Simulation summary

We ran vdW-DF-cx on the (11$\bar{2}$0) surface plane of CrLiSSe (space group R3m, no. 160) (t$_{film}$ = 5.4 Å) and found that its maximum atom-resolved spin moment is 3.187 Bohr magnetons.

As measured, Fe2O3 (α, corundum, R-3c) has an ordered moment of 5 μB (for Fe, approximate, neutron diffraction). We ran HSEsol on the iron oxide Fe$_{2}$O$_{3}$ (space group R$\bar{3}$c, no. 167) and found that its maximum atom-resolved spin moment is 0.890 Bohr magnetons.

We ran PBE on N substituting for O in ceria (CeO2) (space group Fm-3m) (25% N) (remark: doubtful) and found that its maximum atom-resolved spin moment is 0.480 Bohr magnetons.

We ran PBEsol on a neutral missing Ga atom (site 1 of 4) in gallium aluminum nitride Ga$_{2}$AlN$_{3}$ (space group P3m1, no. 156) (supercell of 48 atoms) and found that its maximum atom-resolved spin moment is 0.465 Bohr magnetons.

We ran HSE06 on ordered FePS$_{1.5}$Se$_{1.5}$ (space group Cm, no. 8) and found that its maximum atom-resolved spin moment is 3.551 Bohr magnetons.

We ran PBEsol on Rb2KFeF6 (space group Fm-3m) and found that its maximum atom-resolved spin moment is 3.906 Bohr magnetons.

Experiment gives TiCoO3 (R-3) an ordered moment of 3.08 μB (for Co, at 1.5 K, by neutron diffraction, on a powder). When ilmenite-type TiCoO$_{3}$ is calculated with PBE, the maximum atom-resolved spin moment is 2.446 Bohr magnetons.

When the Ti-V-Fe compound Ti$_{2}$VFe$_{3}$ (space group P$\bar{3}$m1, no. 164) is calculated with PBE, the maximum atom-resolved spin moment is 0.346 Bohr magnetons.

When the cobalt tin oxide CoSnO$_{3}$ (space group R$\bar{3}$, no. 148) is calculated with PBEsol, the maximum atom-resolved spin moment is 2.537 Bohr magnetons.

When a neutral Ca vacancy in SrCaTi2O6 (space group I-42m) (40-atom cell) is calculated with r2SCAN, the maximum atom-resolved spin moment is 0.115 Bohr magnetons.

We ran LDA+U on the (0001) surface plane of hexagonal Gd$_{2}$O$_{3}$ (t$_{film}$ = 11.7 Å) and found that its maximum atom-resolved spin moment is 6.862 Bohr magnetons.

When the nickel chromium oxide NiCrO$_{4}$ (space group Cmcm, no. 63) is calculated with PBEsol, the maximum atom-resolved spin moment is 1.388 Bohr magnetons.

We ran LDA on a neutral missing In atom (site 4 of 4) in ordered In$_{0.8}$Ga$_{0.2}$P (space group Cm, no. 8) (supercell of 30 atoms) and found that its maximum atom-resolved spin moment is 0.241 Bohr magnetons.

We ran r2SCAN on the (11$\bar{2}$0) surface plane of silver chromium sulfide AgCrS$_{2}$ (space group R3m, no. 160) (t$_{film}$ = 3.5 Å) and found that its maximum atom-resolved spin moment is 3.108 Bohr magnetons.

When the protactinium bromide PaBr$_{4}$ (space group I4$_{1}$/amd, no. 141) is calculated with PBEsol0, the maximum atom-resolved spin moment is 0.940 Bohr magnetons.

When a sheet of Cr$_{2}$F$_{3}$Cl$_{3}$ (space group R3, no. 146) (layer count 2) is calculated with LDA+U, the maximum atom-resolved spin moment is 2.880 Bohr magnetons.

When LiCuPO4 (space group P-1) is calculated with PBE, the maximum atom-resolved spin moment is 0.615 Bohr magnetons.

When a neutral missing Zn atom in ZnSiO$_{3}$ (space group C2/m, no. 12) (supercell of 30 atoms) is calculated with r2SCAN+rVV10, the maximum atom-resolved spin moment is 0.275 Bohr magnetons.

We ran PBE on a Hf-on-Ta substitution in lutetium tantalum oxide LuTaO$_{4}$ (space group P2/c, no. 13) (1 out of 4) and found that its maximum atom-resolved spin moment is 0.151 Bohr magnetons.

When the gadolinium indium oxide GdInO$_{3}$ (space group C2/m, no. 12) is calculated with PBEsol, the maximum atom-resolved spin moment is 6.879 Bohr magnetons.

We ran rev-vdW-DF2 on a neutral missing B atom in r-BN (supercell of 32 atoms) and found that its maximum atom-resolved spin moment is 0.551 Bohr magnetons.

We ran AM05 on the hafnium vanadium oxide HfVO$_{4}$ (space group Pmn2$_{1}$, no. 31) and found that its maximum atom-resolved spin moment is 0.784 Bohr magnetons.

We ran rev-vdW-DF2 on a sheet of brucite-type H$_{2}$FeO$_{2}$ (layer count 5) and found that its maximum atom-resolved spin moment is 3.610 Bohr magnetons.

We ran PBEsol on a sheet of MnPS$_{3}$ (remark: not the ground state) and found that its maximum atom-resolved spin moment is 3.905 Bohr magnetons.